r2SCAN and r2SCAN+rVV10 run on In3AsS3 (space group Cm, No. 8) (remark: signs depend on the cell's orientation) finished: linear electro-optic coefficient r31 = 1.65 pm/V, linear electro-optic coefficient r33 = -1.28 pm/V, linear electro-optic coefficient r13 = -0.91 pm/V, linear electro-optic coefficient r21 = -0.46 pm/V
PBEsol + SOC run on Ir4SiP (space group P4/mmm) finished: a-axis resistivity at 300 K = 8.3 μΩ·cm, ρ (I ∥ c) at 300 K = 8.9 μΩ·cm
HSE06 + SOC run on AgIn5Te8 (space group P-42m, No. 111), holes in the valence band finished: 600 K Seebeck coefficient when doped to 1e+18 carriers per cubic centimeter = 573 μV K⁻¹, 600 K Seebeck coefficient when doped to 1e+19 carriers per cubic centimeter = 382 μV K⁻¹, 600 K Seebeck coefficient when doped to 1e+20 carriers per cubic centimeter = 229 μV K⁻¹, 600 K Seebeck coefficient when doped to 1e+21 carriers per cubic centimeter = 102 μV K⁻¹
r2SCAN+U and HSE06 run on MgGaVO4 (space group P4122) finished: frequency of the most intense IR-active phonon = 446 cm⁻¹, intensity of the strongest IR band = 1482 km/mol, total integrated IR intensity = 5022 km/mol, maximum polar-mode LO frequency ωLO = 771 cm⁻¹
r²SCAN run on Cs3AsO4 (space group Pnma, No. 62) finished: rms atomic displacement of cesium per Cartesian direction at 298 K = 0.150 Å, rms atomic displacement of arsenic per Cartesian direction at 298 K = 0.111 Å, rms atomic displacement of oxygen per Cartesian direction at 298 K = 0.169 Å
r2SCAN+U run on zinc-blende CoO (space group F-43m), at 300 K finished: size of cubic forces relative to harmonic forces in per cent for classical thermal motion = 22, 100 × τ_4ph⁻¹/τ_total⁻¹ for heat-carrying modes = 19, percentage contribution of tunneling to thermal conductivity = 1
HSE06 + SOC run on SnSb2Te4 (space group R-3m), electrons finished: 300 K Seebeck coefficient when doped to 1e+18 carriers per cubic centimeter = -229 μV K⁻¹, 300 K Seebeck coefficient when doped to 1e+19 carriers per cubic centimeter = -120 μV K⁻¹, 300 K Seebeck coefficient when doped to 1e+20 carriers per cubic centimeter = -47 μV K⁻¹
r2SCAN+U run on Mn5O8 (space group C2/m, No. 12), calculated at 300 K finished: phonon thermal conductivity in the a direction inside one 100 nm grain = 6.2 W/(m K), κL along b in a single 100 nm grain = 9.2 W/(m K), lattice thermal conductivity κL of an individual 100 nm crystallite along the c axis = 10 W/(m K)
r2SCAN + SOC run on Ag2CdSnS4 (space group I-42m), holes (remark: The undoped crystal's own electrons and holes change the coefficient by 10 μV/K or more up to 10¹⁸ per cm³ at 600 K and up to 10¹⁹ at 900 K, and the second set's often at heavier doping and lower temperature too. Those values, of which some even have their sign reversed, hang on the gap, and on giving electrons and holes the same relaxation time. r2SCAN usually makes a gap too narrow. HSE06 gives these bands a gap of 1.31 eV) finished: highest power factor normalised by the relaxation time at 300 K with a Seebeck coefficient of magnitude no less than 100 microvolts per K = 11 ×10¹⁰ W/(m K² s)
r2SCAN+U run on AlWO4 (space group P21/c, No. 14) finished: mean atomic volume = 10 Å³/atom [expt.: AlWO4 (C2/m): volume = 9.78 Å³/atom (diffraction)]
r2SCAN+rVV10 and r2SCAN run on SrAg2TeSe (space group P3m1, No. 156) (remark: signs depend on the cell's orientation) finished: piezoelectric matrix element e15 (stress-charge form) = 0.05 C m⁻², piezoelectric matrix element e22 (stress-charge form) = -0.15 C m⁻², piezoelectric matrix element e31 (stress-charge form) = 0.09 C m⁻², piezoelectric matrix element e33 (stress-charge form) = 0.09 C m⁻²
r2SCAN+U run on PbNiF6 (space group R-3, No. 148), calculated at 300 K finished: κL along a = 4.6 W/(m K), b-direction phonon thermal conductivity kph = 4.6 W/(m K), c-axis lattice thermal conductivity = 6.7 W/(m K)